Simulation summary

Q: What does r²SCAN give for tetragonal ZnPbP2 (#122) (+1% equibiaxial strain in (001))?
A: The lattice parameter a is 5.797 angstrom, the cell parameter along the c axis is 11.48 angstrom, the calculated density is 5.760 g/cm^3, the mean nearest-neighbour (NN) spacing is 2.448 angstrom, the shortest Pb–neighbor distance in the first coordination shell is 2.627 angstrom and the first-shell Pb bond distance (max.) is 2.627 angstrom.

Q: What does r²SCAN give for rhombohedral CdHg2Zn2Te5 (#160) (remark: without LO-TO splitting)?
A: The top zone-centre optical mode is 186 cm^-1.

Task: estimate the GGA-PBEsol result for orthorhombic Ti2Ga (#63).
Answer: E_form -0.39 eV atom⁻¹
Experimentally, Ti2Ga (P63/mmc) has a formation enthalpy of -117 kJ/mol (give or take 0.015, by high-temperature direct synthesis calorimetry).

Q: What does GGA-PBEsol give for palmierite-type strontium orthovanadate (+3% equibiaxial strain in (10-10))?
A: The lowest optical-branch frequency at the BZ center (negative for an imaginary mode) is -85.19 cm^-1, the one-third of the trace of the high-frequency dielectric tensor is 3.853 and the directionally averaged long-wavelength refractive index is 1.963.

Q: What does r²SCAN+SOC give for KSmSe2 (R-3m)?
A: The net magnetic moment μ is 1.25 Bohr magnetons per atom.

Task: estimate the HISS result for monoclinic V5Mo (#12) (remark: doubtful: it relaxed to a cell whose proportions differ from the given one's by over 8%).
Answer: D(E) averaged from about 0.2 eV below to about 0.2 eV above E_F 0.711 states/eV per atom

Task: estimate the HSE result for Cs2Hg3Sn2S8 (P-1).
Answer: lattice parameter a 6.834 angstrom, unit-cell edge length b 8.205 angstrom, cell parameter along the c axis 9.706 angstrom, calculated density 4.700 g/cm^3 and mean nearest-neighbour (NN) spacing 2.551 angstrom
Measurements on Cs2Hg3Sn2S8 (P-1) find a = 6.803 Å (on the paper's own axes) and a density of 5.207 g/cm³ (triclinic, calculated from X-ray cell).

Task: estimate the HSE result for wurtzite gallium mononitride (#186) ([0001], [1-100] shear strain component = +3%).
Answer: computed minimum direct energy gap 3.118 eV
Experiment gives unstrained GaN (wurtzite, P63mc) a band gap of 3.5 eV (300 K).